According to evGW0@PBEsol, Pb4Ga4GeS12 [P-421c] has a theoretical band gap of 3.05 eV. When Pb4Ga4GeS12 (P-421c) is measured, the band gap is 2.35 eV (optical spectrum).